Benchmark for Ba2N (R-3m)

Resistivity at 300 K: calculated: DFT-r2SCAN 71.53 μΩ cm; DFT-PBEsol 113.1 μΩ cm | lab: 160 μΩ cm (293 K, ideal resistivity)
Band gap: calculated: rev-vdW-DF2 0.00 eV; DFT-PBE 0.00 eV; SOGGA 0.00 eV; WC 0.00 eV; DFT-PBEsol 0.00 eV; HSE06+D3(BJ) 0.00 eV; DFT (LDA) 0.00 eV; r2SCAN+rVV10 0.00 eV; TPSS 0.00 eV; DFT-r2SCAN 0.00 eV; DFT-HSE06 0.00 eV; AM05 0.00 eV; PW91 0.00 eV; r2SCAN+D3(BJ) 0.00 eV | lab: 0 eV (metallic, no gap)
Lattice constant c: calculated: rev-vdW-DF2 22.39 Å; r2SCAN+D3(BJ) 22.67 Å; DFT-PBEsol 22.47 Å; DFT-PBE 22.76 Å; DFT-r2SCAN 22.93 Å | lab: 22.425 Å (293 K, diffraction)